formula  symmetry  case  functional  remark  result  expt.
Ruddlesden-Popper TiSr<sub>2</sub>O<sub>4</sub>  -  +4.5% shear, axes [100] and [001]  PBEsol  -  static dielectric constant 64  unstrained TiSr2O4 (I4/mmm): static permittivity 42 (polycrystal, microwave dielectric measurement)
CuRuTa<sub>2</sub>  Cmmm, orthorhombic  -  HSE06  without LO-TO splitting  highest phonon wavenumber at q = 0 (without LO–TO splitting) 221 cm^-1  -
MgZr3N  Pmmm  -3.6% biaxial strain in the (100) plane, other dimensions held  HSE06  -  DOS within ~0.2 eV of E<sub>F</sub> 0.366 states/eV per atom; ΔE vs. the undeformed cell 46.19 meV per atom; average in-plane stress (tensile positive) -11.86 GPa  -
BaCd2F6  Immm  -  PBEsol  doubtful  orientationally averaged effective hole mass (harmonic average) 5.198 m₀  -
MgV2O6  C2/m  -  r2SCAN  doubtful: this method may have relaxed the cell to another structure than the given one  lattice parameter along the a axis 9.749 Å; b 3.447 Å; lattice parameter c 7.014 Å; ρ 3.163 g/cm³; average nearest-neighbor distance ⟨d<sub>NN</sub>⟩ 1.732 Å; lattice parameter β (conventional cell) 98.13 degrees  a = 9.296, b = 3.5, c = 6.741 Å (monoclinic brannerite-type, powder XRD, on the paper's own axes)
Zn<sub>3</sub>PbSe<sub>2</sub>STe  Cm, monoclinic  -  HSE06  -  ρ 5.710 g/cm³; average nearest-neighbor distance ⟨d<sub>NN</sub>⟩ 2.510 Å; lattice parameter along the a axis 8.154 Å; b 8.562 Å; lattice parameter c 6.058 Å; lattice parameter β (conventional cell) 97.52 degrees  -
HfNb2WP4  Pmm2  -  HISS  -  average volume per atom 16 Å³/atom  -
YCd2AsO6  R3  -  SevenNet-l3i5+D3(BJ) (machine-learned potential)  -  Hill-averaged shear modulus G<sub>H</sub> 64.47 GPa; Young's modulus (Voigt–Reuss–Hill average) 169.7 GPa; c<sub>11</sub> 283.1 GPa; c<sub>12</sub> 141.3 GPa; c<sub>13</sub> 109.7 GPa; c<sub>33</sub> 167.5 GPa  -
ZnMgO<sub>2</sub>  I4<sub>1</sub>/amd, tetragonal  -  WC  -  average volume per atom 10 Å³/atom  -
CoTi<sub>5</sub>  P4/mmm, tetragonal  -  r2SCAN  -  lattice parameter along the a axis 2.973 Å; lattice parameter c 10.79 Å; ρ 5.194 g/cm³; average nearest-neighbor distance ⟨d<sub>NN</sub>⟩ 2.718 Å  -
Cr3WSb8  P422  -  PET-OMat-S (machine-learned potential)  -  frequency of the lowest Γ-point optical mode (negative values denote imaginary frequencies) 66.70 cm^-1  -
CuRbCs<sub>4</sub>O<sub>2</sub>Se  P4/mmm, tetragonal  -  LDA  -  theoretical bandgap energy 0.5 eV  -
RuTi<sub>6</sub>Te<sub>2</sub>  P-62m, hexagonal  -  PBEsol  -  DOS within ~0.2 eV of E<sub>F</sub> 1.005 states/eV per atom; Hill-averaged shear modulus G<sub>H</sub> 60.32 GPa; Young's modulus (Voigt–Reuss–Hill average) 157.6 GPa; c<sub>11</sub> 213.3 GPa; c<sub>12</sub> 115.5 GPa; c<sub>13</sub> 91.82 GPa  -
Ru<sub>2</sub>CaGeAs  I4mm, tetragonal  +0.5% (100) biaxial strain  HSE06  without LO-TO splitting  highest phonon wavenumber at q = 0 (without LO–TO splitting) 292 cm^-1  -
ReMoS3Te  P3m1  at 1.5 GPa  vdW-DF3-opt1  -  DOS within ~0.2 eV of E<sub>F</sub> 0.353 states/eV per atom  -
LaNiRuSi2  I-4m2  -  PBEsol  -  DOS within ~0.2 eV of E<sub>F</sub> 0.557 states/eV per atom; Hill-averaged shear modulus G<sub>H</sub> 79.72 GPa; Young's modulus (Voigt–Reuss–Hill average) 199.6 GPa; c<sub>11</sub> 235.1 GPa; c<sub>12</sub> 103.7 GPa; c<sub>13</sub> 97.38 GPa  -
Ga4PAs2Sb  I-4  -3% uniaxial strain along [110]  LC-ωPBE  -  average volume per atom 22 Å³/atom  -
ScC<sub>3</sub>O<sub>6</sub>H<sub>3</sub>  R3m, rhombohedral  with the lattice vectors of YC<sub>3</sub>O<sub>6</sub>H<sub>3</sub>  HSE06  -  theoretical bandgap energy 5.0 eV  -
Al<sub>3</sub>GaN<sub>4</sub>  R3m, rhombohedral  -1% (0001) biaxial strain  BEEF-vdW  -  ΔE vs. the undeformed cell 3.342 meV per atom; average in-plane stress (tensile positive) -4.818 GPa  -
D019 WCo3  P63/mmc  +1.5% biaxial strain in the (10-10) plane  PBEsol  without LO-TO splitting  highest phonon wavenumber at q = 0 (without LO–TO splitting) 300 cm^-1  -
Cu<sub>3</sub>SrO<sub>4</sub>  Cmmm, orthorhombic  -1.5% [010] uniaxial strain, lateral dimensions fixed  TM  -  DOS within ~0.2 eV of E<sub>F</sub> 0.387 states/eV per atom; largest local magnetic moment (spin contribution) 0.000 μB  -
tetragonal zircon VBiO<sub>4</sub>  -  +2.25% (001) biaxial strain  PBEsol  -  theoretical bandgap energy 2.7 eV  -
half-Heusler TiNiGe  F-43m  -  HSE06  -  theoretical bandgap energy 0.9 eV  -
Pt<sub>4</sub>VMnTa<sub>2</sub>  Cmmm, orthorhombic  -  PBEsol+SOC  -  net spin moment 0.3 Bohr magnetons per atom  -
Na<sub>3</sub>PS<sub>3</sub>  R3m, rhombohedral  -  HSE06  -  theoretical bandgap energy 3.4 eV  -
ZnAlSbTe  R3m  -  r2SCAN  -  lattice parameter along the a axis 4.348 Å; lattice parameter c 21.28 Å; ρ 4.886 g/cm³; average nearest-neighbor distance ⟨d<sub>NN</sub>⟩ 2.639 Å  -
SnMgAs<sub>2</sub>  Pna2<sub>1</sub>, orthorhombic  -  r2SCAN+D3(BJ)  -  m<sub>e</sub>* 0.10 m₀  -
RuW<sub>2</sub>Ti<sub>3</sub>  P4/mmm, tetragonal  -  TPSS  -  average volume per atom 15 Å³/atom  -
Cd<sub>2</sub>PCl<sub>2</sub>  C2/m, monoclinic  -  r2SCAN  doubtful  orientationally averaged effective hole mass (harmonic average) 0.981 m₀  -
Zn<sub>2</sub>BeHg<sub>2</sub>MgS<sub>6</sub>  Cm, monoclinic  -  r2SCAN  -  theoretical bandgap energy 1.6 eV  -
Pd<sub>2</sub>SrGeP  I4mm, tetragonal  -  r2SCAN  -  frequency of the lowest Γ-point optical mode (negative values denote imaginary frequencies) 62.88 cm^-1  -
Mo<sub>5</sub>Ta  P2/m, monoclinic  -  EAM (force field)  -  highest Gamma-point phonon wavenumber of the calculated cell 277.3 cm^-1  -